First-principles data

* rhombohedral MgAl2(CN2)4(11-20) surface (space group R-3m, rhombohedral): r2SCAN+rVV10 surface energy σ 0.52 J/m²
* trigonal molybdenum chromium carbide MoCr3C2 (space group P-3m1, trigonal): r2SCAN formation enthalpy 0.02 eV atom⁻¹
* Y2Si5 (space group P4/mmm): r2SCAN atomic volume 19.9 A^3/atom
* orthorhombic protactinium titanium nitride PaTiN3 (space group Pnma, orthorhombic): r2SCAN B0 245 GPa
* hexagonal tantalum carbide Ta7C (space group P63/mmc, hexagonal): r2SCAN magnetic moment 0.00 Bohr magnetons per atom
* orthorhombic La2Fe3Ga9 intermetallic (space group Cmcm, orthorhombic): r2SCAN maximum local moment m_max 2.49 Bohr magnetons, volume magnetization μ0M 0.00 T, unsigned degree of spin polarisation at EF 0.00 %, energy gain of the FM state over the most stable alternative spin configuration -128 meV per magnetic atom
* orthorhombic calcium titanium niobium nitride CaTiNb2N5 (space group Cmcm, orthorhombic): r2SCAN theoretical energy band gap 0.00 eV
* orthorhombic sodium nickel oxide Na6NiO4 (space group Cmc21, orthorhombic): r2SCAN+U (remark: the magnetic order is undecided) magnetic moment 0.18 Bohr magnetons per atom
* HgGaTeSeI (space group Cm): r2SCAN+rVV10 magnetic moment 0.00 Bohr magnetons per atom
* monoclinic La3Ru2In3 intermetallic (space group C2/m, monoclinic), (311) surface plane: r2SCAN surface energy σ 0.88 J/m²
* 1T-chromium ditelluride: r2SCAN+rVV10 theoretical energy band gap 0.00 eV
* AgTiF6 (space group C2): r2SCAN+U magnetic moment 0.00 Bohr magnetons per atom
* rhombohedral Ga2GeO5 (space group R-3m, rhombohedral): r2SCAN calculated density 4.92 g/cm^3, E_hull (compound itself excluded from the hull) 199 meV/atom, cohesive energy 4.76 eV atom⁻¹; vs experimental value: Ga2GeO5 (Pnnm): density 4.98 g/cm³
* orthorhombic V3O4F2 (space group Pmn21, orthorhombic): r2SCAN+U magnetic moment 0.56 Bohr magnetons per atom
* hexagonal BiPO4 (space group P3121): HSE06 theoretical energy band gap 5.78 eV; vs experimental value: BiPO4 (P21/c): band gap 4.49 eV (powder, diffuse reflectance)
* orthorhombic Na2Pb intermetallic (space group Cmcm, orthorhombic): the learned potential PET-MAD, at its own relaxed structure and not DFT's equilibrium volume predicted by a machine-learned interatomic potential 27.90 A^3/atom, MLFF-predicted E_form after MLFF relaxation -0.262 eV atom⁻¹, energy relative to competing phases from a machine-learning potential at its own optimized geometries -13 meV/atom
* cubic lanthanum rhenium oxide La2Re3O9 (space group I23, cubic): HSE06 magnetic moment 0.00 Bohr magnetons per atom
* monoclinic Fe3GeO6 (space group Cm, monoclinic): r2SCAN+U B0 148 GPa
* orthorhombic CuMnTeO4F2 (space group Pna21, orthorhombic): r2SCAN+U B0 100 GPa
* monoclinic strontium tungsten phosphide Sr3WP4 (space group P21/c, monoclinic): r2SCAN magnetic moment 0.00 Bohr magnetons per atom
* monoclinic MoNSeO7 (space group P21, monoclinic): r2SCAN+rVV10 atomic volume 13.6 A^3/atom
* orthorhombic CaFe3Sn4 intermetallic (space group Fmmm, orthorhombic): r2SCAN theoretical energy band gap 0.00 eV
* triclinic BaLa3Y2ScHfO12 (space group P-1, triclinic): r2SCAN atomic volume 14.6 A^3/atom
* orthorhombic titanium cobalt carbide Ti4CoC2(011) surface (space group Cmcm, orthorhombic): r2SCAN surface energy σ 2.48 J/m²
* 3C-silicon carbide (space group F-43m, cubic): r2SCAN calculated density 3.22 g/cm^3, E_hull (compound itself excluded from the hull) -299 meV/atom, cohesive energy 6.44 eV atom⁻¹; vs experimental value: density 3.2 g/cm³ (β, powder), cohesive energy 1185 kJ/mol (zinc blende)
* triclinic BaSc2(SeO3)4 (space group P-1, triclinic): r2SCAN+rVV10 magnetic moment 0.00 Bohr magnetons per atom
* cubic tungsten germanide W7Ge (space group Im-3m, cubic): r2SCAN formation enthalpy 0.24 eV atom⁻¹
* CuInSnGeAs4 (space group I-4): HSE06 with spin-orbit coupling theoretical energy band gap 0.13 eV
* hexagonal beryllium tungsten molybdenum nitride Be3WMo2N6 (space group P63cm, hexagonal): r2SCAN modulus of rigidity 189 GPa, Young's modulus 466 GPa
* rhombohedral Cs4CdSbAs (space group R3m, rhombohedral): r2SCAN calculated density 3.81 g/cm^3, E_hull (compound itself excluded from the hull) 3 meV/atom, cohesive energy 1.88 eV atom⁻¹
* orthorhombic strontium tin niobium nitride SrSnNbN3 (space group Pbcn, orthorhombic): r2SCAN theoretical energy band gap 0.74 eV
* hexagonal tantalum niobium carbide TaNb2C3 (space group P63/mcm, hexagonal): r2SCAN formation enthalpy -0.67 eV atom⁻¹